{"formula": "rock-salt SnS", "xc": "PBEsol", "atomic volume [Å^3/atom]": 23.6, "expt.": "volume = 24.39 Å³/atom (diffraction)"}
{"formula": "TiNi2Sb", "sg": "Fm-3m", "case": "on the lattice of ZrNi2Sb", "xc": "r2SCAN", "net magnetization [Bohr magnetons per atom]": 0.00}
{"formula": "CaV2O6", "sg": "C2/m", "case": "-1.5% uniaxial strain along [010]", "xc": "PET-OMAD-S (machine-learned potential)", "atomic volume [Å^3/atom]": 14.9}
{"formula": "HfFe2Al", "sg": "Fm-3m", "case": "-2% uniaxial strain along [110]", "xc": "HSE06", "largest local magnetic moment (spin contribution) [Bohr magnetons]": 0.728}
{"formula": "TiBiO3", "sg": "Pm-3m", "xc": "LDA", "remark": "doubtful: it includes the strain energy of another functional's geometry", "ΔEf [eV per atom]": -2.45}
{"formula": "LuCuO3", "sg": "Pm-3m", "case": "on the lattice of LaCuO3", "xc": "PBEsol+DMFT", "largest persistent d-electron local moment in the paramagnet [Bohr magnetons]": 0.104, "max. instantaneous d moment [Bohr magnetons]": 0.947, "quasiparticle mass renormalization": 1.318}
{"formula": "Nb9Ir", "sg": "C2/m", "xc": "r2SCAN", "density of states N(E) averaged over approximately EF ± 0.2 eV [states/eV per atom]": 0.896}
{"formula": "CaPb3", "sg": "Pm-3m", "xc": "GW (G0W0 from PBE)", "calculated electronic band gap [eV]": 0.00, "expt.": "band gap = 0 eV (L1_2, a metal, no gap)"}
{"formula": "WMoO6", "case": "two-dimensional crystal, +2% biaxial strain in its plane", "xc": "SevenNet-0 (machine-learned potential)", "E(ε) − E(0) [meV atom⁻¹]": 8.860, "average in-plane stress (tensile positive) [N/m]": 3.531}
{"formula": "Ca5S4Se", "sg": "C2/m", "xc": "HSE06", "remark": "doubtful: it includes the strain energy of another functional's geometry", "ΔEf [eV per atom]": -2.28}
{"formula": "Ti7Ni6", "sg": "R-3m", "case": "-0.75% biaxial strain in the (0001) plane", "xc": "MEAM (force field)", "atomic volume [Å^3/atom]": 13.6}
{"formula": "CuAgGeS3", "sg": "Cm", "case": "-2.25% biaxial strain in the (001) plane", "xc": "HSEsol", "calculated electronic band gap [eV]": 0.71}
{"formula": "Cd4Sb2Se", "sg": "I4/mmm", "xc": "BEEF-vdW", "ΔEf [eV per atom]": 0.11}
{"formula": "TaTi3Bi2P2", "sg": "P3m1", "xc": "r²SCAN+rVV10", "atomic volume [Å^3/atom]": 18.8}
{"formula": "MnGa2PO8", "sg": "Cmmm", "xc": "LDA", "density of states N(E) averaged over approximately EF ± 0.4 eV [states/eV per atom]": 0.331, "spin polarisation of the electronic states near the Fermi level [%]": 52.58, "largest local magnetic moment (spin contribution) [Bohr magnetons]": 2.210}
{"formula": "Ag2PbSiO4", "sg": "I-4", "xc": "PBEsol", "atomic volume [Å^3/atom]": 14.2}